Computed values

Calculations on B1 MgO (biaxial ε∥ = +4.5%, (111) plane) with GW (G0W0@PBE) yield a calculated bandgap energy of 6.02 eV. Experimentally, unstrained MgO (Fm-3m) has a band gap of 7.8 eV.
With DFT-r2SCAN, we obtain for a sheet of SSe5Sn2Ti (remark: doubtful: so small a gap may close between the k-points) a calculated bandgap energy of 0.03 eV.
Calculations on cubic Br3CsPb with GW (G0W0@PBE) yield a calculated bandgap energy of 2.68 eV.
Calculations on Ba2H3NO6 (P-62m) (uniaxial [0001] strain of +2%) with HSE06@PBE yield a calculated bandgap energy of 4.51 eV.
With SCAN, we obtain for a sheet of Bi2MnTe4 a calculated bandgap energy of 0.77 eV.
With DFT-PBEsol, we obtain for CNTiV (R3m) (uniaxial [0001] strain of -1.2%) a calculated bandgap energy of 0.00 eV.
Calculations on alpha-Li2O (biaxial ε∥ = +3.6%, (110) plane) with HSE06+D3(BJ) yield a calculated bandgap energy of 6.41 eV. When unstrained Li2O (Fm-3m) is measured, the optical gap is 6.6 eV (optical absorption).
Calculations on hexagonal Nd2O3 (biaxial ε∥ = +1.5%, (0001) plane) with DFT-PBEsol yield a calculated bandgap energy of 0.00 eV. Experimentally, unstrained Nd2O3 (P-3m1) has a band gap of 4.6 eV.
Calculations on a sheet of Sb2Se3 with HSE03 yield a calculated bandgap energy of 1.09 eV.
With DFT-PBEsol, we obtain for Al3Ni2 (R-3m) (biaxial ε∥ = +3%, (11-20) plane) a calculated bandgap energy of 0.00 eV.
With HSEsol, we obtain for 2H delafossite CuGaO2 (biaxial ε∥ = +3%, (0001) plane) a calculated bandgap energy of 1.95 eV. In experiments on unstrained CuGaO2 (phase not stated), the optical gap is 3.6 eV (direct absorption edge, at F and L points).
With DFT-r2SCAN, we obtain for ordered Mg0.5Zn0.5Te (P-4m2) a calculated bandgap energy of 2.16 eV.
Calculations on AlIn5P6 (P-4m2) with DFT-PBEsol yield a calculated bandgap energy of 0.89 eV.
With DFT-PBE, we obtain for antiperovskite Ca3OSn (biaxial ε∥ = +1.5%, (001) plane) a calculated bandgap energy of 0.00 eV.
With DFT-PBE, we obtain for HfSi4TaZr2 (Pmmm) (using the HfTaTi2Si4 cell parameters) a calculated bandgap energy of 0.00 eV.
Calculations on FeAlO3 (R32) (at 4 GPa) with DFT (LDA) yield a calculated bandgap energy of 0.81 eV.